Simulation summary

In the lab, unstrained InP (F-43m) shows a volume of 25.03 Å³/atom (diffraction).
Task: estimate the GGA-PBEsol result for zinc-blende InP (F-43m) (-2.25% uniaxial strain along [001]).
Answer: volume per atom 25.2 Å^3/atom

In the lab, K3IO (Pm-3m) shows a volume of 29.49 Å³/atom (diffraction).
Q: What does PBE+D3(BJ) give for antiperovskite K3IO?
A: The volume per atom is 29.4 Å^3/atom.